{"compound": "Na3VSe4", "space_group": "No. 217", "method": "r²SCAN", "magnetic moment [μ_B/atom]": 0.00}
{"compound": "Cd2SnO4 (cadmium stannate)", "space_group": "No. 55", "system": "(010) facet", "method": "band alignment (HSE06, as a correction to r2SCAN)", "E_CBM − E_CBM(GaN) at the HSE06 level [eV]": -1.68, "HSE06 hole injection barrier from GaN [eV]": 0.53, "minimum carrier injection barrier from GaN at the lowest-energy surface in HSE06 [eV]": -1.68}
{"compound": "C14 zirconium dialuminide(10-12) surface", "space_group": "No. 194", "method": "r²SCAN", "workfunction [eV]": 3.73}
{"compound": "Ba3Ir(CN)3", "space_group": "No. 176", "method": "DD-r2SCANH with spin-orbit coupling", "calculated E_gap [eV]": 1.51}
{"compound": "zircon scandium vanadate(110) surface", "method": "r²SCAN", "surface energy [J m⁻²]": 0.85}
{"compound": "AuSO4 (gold(II) sulfate)", "space_group": "No. 61", "system": "Cd_Au center", "method": "the study of a defect in HSE06 (with r2SCAN+rVV10's lattice and size correction)", "donor ionisation energy EC − ED calculated with HSE06 [eV]": 1.21, "HSE06 acceptor ionisation energy of the defect, measured from the top of the valence band [eV]": 2.33, "depth of the deepest CTL from the closest band edge (HSE06 hybrid functional) [eV]": 1.21}
{"compound": "TiMn2Al5", "space_group": "No. 139", "system": "temperature: 1600", "method": "PET-OMat, by classical dynamics", "average coefficient of linear thermal expansion between 300 K and 1600 K from MD simulations using a universal machine-learning potential [ppm/K]": 15.3}
{"compound": "CaPd2P2(112) surface", "space_group": "No. 139", "system": "sites: 1", "method": "RPA, on RPBE's structures", "CO adsorption energy E_ads calculated within the random-phase approximation (RPA) [eV]": -0.49}
{"compound": "Ag2IrO4", "space_group": "No. 12", "system": "neutral Vac_O center, O-rich chemical potentials", "method": "r²SCAN", "formation energy [eV]": 1.75}
{"compound": "Ni2SbTe", "space_group": "P-6m2", "method": "r2SCAN+rVV10", "modulus of rigidity [GPa]": 49, "Young's modulus (Y) [GPa]": 129}
{"compound": "half-Heusler HfRhBi", "method": "r²SCAN", "F adsorption energy (r2SCAN) [eV]": -2.243}
{"compound": "LiBaSb", "space_group": "No. 62", "method": "r²SCAN", "V/N [A^3/atom]": 31.0, "measured": "LiBaSb (P63/mmc): volume 31.22 Å³/atom (293 K, diffraction)"}
{"compound": "Ho5TeS4", "space_group": "R-3m", "method": "r²SCAN", "heat of formation [eV/atom]": -2.09}
{"compound": "Ta2VC3", "space_group": "No. 12", "method": "GGA-PBEsol", "modulus of rigidity [GPa]": 225, "Young's modulus (Y) [GPa]": 549}
{"compound": "ordered Mg0.2Hg0.8Te(1110) surface", "space_group": "No. 119", "method": "r²SCAN", "remark": "on (1 1 10), next to Hg and Te", "energy barrier for H2 dissociation from the molecularly adsorbed state (r²SCAN) [eV]": 1.44, "H2 dissociation barrier starting from the gas-phase molecule at the r2SCAN level [eV]": 1.359, "dissociative chemisorption energy of H2 with fragments on neighbouring sites at the r²SCAN level [eV]": 0.85, "ETS for H2 dissociation in r2SCAN [eV]": 1.36}
{"compound": "Ti2NbAlB8(0001) surface", "space_group": "No. 191", "method": "r²SCAN", "surface energy [J m⁻²]": 1.44}
{"compound": "Ba3Bi2O8", "space_group": "R-3m", "method": "derived from a search for surface states (r2SCAN)", "remark": "may differ on a face or cut of like energy; the crystal distorts in a learned potential", "surface-to-bulk band gap ratio (semilocal DFT) [%]": 79}
{"compound": "Bi8WSb3S16Br4", "space_group": "No. 2", "method": "r2SCAN+rVV10", "magnetic moment [μ_B/atom]": 0.00}
{"compound": "Pt7SnSi2", "space_group": "No. 139", "method": "r²SCAN", "heat of formation [eV/atom]": -0.63}
{"compound": "Cu3AsTe4", "space_group": "I-42m", "method": "r2SCAN+rVV10", "V/N [A^3/atom]": 26.1}
{"compound": "Sr23PdSn4O32", "space_group": "No. 65", "method": "r2SCANh", "remark": "the magnetic order is undecided", "magnetic moment [μ_B/atom]": 0.03}
{"compound": "polar orthorhombic zirconium dioxide", "system": "start: r²SCAN", "method": "GW (G₀W₀@r2SCAN)", "calculated E_gap [eV]": 5.82, "measured": "ZrO2 (phase not stated): band gap 5.8 eV (indirect)"}
{"compound": "Mg3Sb2 (magnesium antimonide)", "space_group": "No. 164", "method": "HSE", "calculated E_gap [eV]": 0.59, "measured": "band gap 0.82 eV (α, 298 K)"}
{"compound": "Ho8Cr7WO32", "space_group": "No. 23", "method": "r2SCAN+U", "crystal density [g/cm^3]": 6.26, "energy relative to competing phases [meV/atom]": 24}
{"compound": "HP-LaPdSn(10-10) surface", "method": "r²SCAN", "workfunction [eV]": 2.71}
{"compound": "Cu11V6O26", "space_group": "P-1", "method": "r2SCAN+U+rVV10", "crystal density [g/cm^3]": 4.89, "energy relative to competing phases [meV/atom]": 8, "measured": "density 4.776 g/cm³ (fingerite, from X-ray cell)"}
{"compound": "Ba2Co3O8", "space_group": "No. 166", "method": "r²SCAN", "magnetic moment [μ_B/atom]": 0.00}
{"compound": "Ni8Sn7Ge(BO3)16", "space_group": "R-3", "method": "r2SCAN+U", "heat of formation [eV/atom]": -2.20}
{"compound": "SrLaNiTaO6(110) surface", "space_group": "No. 8", "method": "r2SCAN+U", "surface energy [J m⁻²]": 1.28}
{"compound": "CuIrO4", "space_group": "Cmmm", "system": "(010) surface", "method": "r²SCAN", "surface energy [J m⁻²]": 0.62}
{"compound": "PtSnSe", "space_group": "P213", "method": "r2SCAN+rVV10", "V/N [A^3/atom]": 20.8}
{"compound": "Cs3(SeH)Se(011) surface", "space_group": "No. 14", "method": "r2SCAN+rVV10", "surface energy [J m⁻²]": 0.22}